Computed values

Ga (space group Cmce), at 20 GPa
functional: DFT-PBEsol
mean atomic volume: 15.6 Å^3/atom
observed: Ga (Cmce) at ambient pressure: volume = 19.59 Å³/atom (diffraction)

LiAlGeO4 (space group I-4)
functional: PET-MAD-S 1.6 (machine-learned potential)
mean atomic volume: 12.1 Å^3/atom
observed: LiAlGeO4 (R-3): volume = 11.98 Å³/atom (diffraction)

graphite (C) (space group P63/mmc), at 2 GPa
functional: rev-vdW-DF2
mean atomic volume: 8.3 Å^3/atom
observed: C (P63/mmc) at ambient pressure: volume = 8.82 Å³/atom (diffraction)

SnAl2 (space group Fm-3m)
functional: DFT-PBEsol
mean atomic volume: 24.1 Å^3/atom